crystal	symmetry	expt.	theory	bulk elastic modulus [GPa]
Au2Gd	P6/mmm	-	r2SCAN meta-GGA	96
V3SiB4	R-3m	-	r2SCAN meta-GGA	227
Hf3KTe6	P-31m	-	r2SCAN+rVV10	22
V5Si3O	P63/mcm	-	DFT (PBE)	202
CoCeF6	R-3	-	r2SCAN+U	9
Al4Hf2C5	R-3m	-	DFT (PBE)	187
Zn4Cs3Sb5O18	P-62c	-	r2SCAN+rVV10	58
A15 Ta3Sb	-	-	DFT (PBE)	187
Ir4PaGd	F-43m	-	r2SCAN meta-GGA	231
Be6NiCo	P4/mmm	-	r2SCAN meta-GGA	154
SrCa(CO3)2	Pmc21	-	r2SCAN meta-GGA	77
Be3Pd2Fe	P4/mmm	-	r2SCAN meta-GGA	167
RbSiON	Pca21	-	r2SCAN meta-GGA	77
InTlSr2	Fm-3m	-	r2SCAN meta-GGA	29
Mo3Li4O11	C2	-	r2SCAN meta-GGA	17
W6Tl2Te3S3	P-62m	-	r2SCAN meta-GGA	42
NiMgSiO4	Imma	-	r2SCAN+U	208
TiGeO4	Cmmm	-	r2SCAN meta-GGA	241
NiCo2W2Si	Cmcm	-	r2SCAN meta-GGA	273
CrTiTaO6	Cm	-	r2SCAN meta-GGA	216
AlNiSc	Imma	-	r2SCAN meta-GGA	122
BaB2O3F2	P31m	-	r2SCAN meta-GGA	94
NaBiF4 (sodium bismuth fluoride)	P3	-	r2SCAN+rVV10	77
Al2RbPS6	I4cm	-	r2SCAN meta-GGA	13
Zn2Au3PdZr2	P4/nmm	-	DFT (PBE)	134
IrNbSi	F-43m	-	r2SCAN+rVV10	222
Be4MgY2S	R-3m	-	r2SCAN meta-GGA	85
PdBaH3	Pm-3m	-	r2SCAN meta-GGA	77
Al5Ni2Ac	Immm	-	r2SCAN meta-GGA	96
chalcopyrite copper indium telluride	-	bulk modulus 36 GPa	r2SCAN+rVV10	52
Mg2TiO3(TeO3)	P-3	-	r2SCAN+rVV10	59
SnBaTl4Te4	R-3m	-	r2SCAN+rVV10	27